Task: estimate the vdW-DF-cx result for trigonal Al₃As₂Sb [P3m1, No. 156] (using the Ga₃As₂Sb cell parameters).
Answer: calculated smallest direct gap 0.771 eV

Task: estimate the revPBE result for Rb2Mg8YLuSb8 [C2/m] (+2% biaxial strain in the (001) plane).
Answer: calculated smallest direct gap 0.422 eV

Task: estimate the PBEsol result for monoclinic Cd₂Bi₂S₄IBr [Cm, No. 8].
Answer: calculated smallest direct gap 1.731 eV

Task: estimate the HSE06@PBE result for zabuyelite (Li₂CO₃) [C2/c, No. 15] ((100) in-plane biaxial strain of -2.25%).
Answer: calculated smallest direct gap 7.387 eV
As measured, unstrained Li2CO3 (C2/c) has an optical gap of 7.5 eV (roughly, between 7.1 and 7.6 eV by the onset's assumed shape, at 295 K, by reflection electron energy loss spectroscopy).

Q: What does PBE give for tetragonal ScTiTaO₆ (scandium titanium tantalum oxide) [P4₂nm, No. 102] (using the AlTiTaO₆ cell parameters)?
A: The calculated smallest direct gap is 2.710 eV.

Task: estimate the GLLB-SC result for Cd2SeSO8 [Amm2] (-0.8% biaxial strain in the (001) plane).
Answer: calculated smallest direct gap 4.594 eV

Q: What does GW (G0W0 from PBE) give for tetragonal MgTiO₃ (magnesium titanium oxide) [P4mm, No. 99]?
A: The calculated smallest direct gap is 5.065 eV.
In experiments on MgTiO3 (R-3), the band gap is 3.7 eV (298 K).

Q: What does HSE06 give for trigonal Cu₂ScAlO₄ (copper scandium aluminum oxide) [P-3m1, No. 164]?
A: The calculated smallest direct gap is 3.797 eV.

Task: estimate the PBE result for ScGaO3 [R32].
Answer: calculated smallest direct gap 4.026 eV

Task: estimate the r2SCAN result for trigonal ordered Ga₀.₇₅Al₀.₂₅P [P3m1, No. 156].
Answer: calculated smallest direct gap 1.895 eV

Q: What does TPSS give for rhombohedral LiBrF₆ [R-3, No. 148]?
A: The calculated smallest direct gap is 3.905 eV.

Q: What does LDA give for monoclinic YLuSi₂O₇ [C2, No. 5] ((001) in-plane biaxial strain of +0.8%)?
A: The calculated smallest direct gap is 4.437 eV.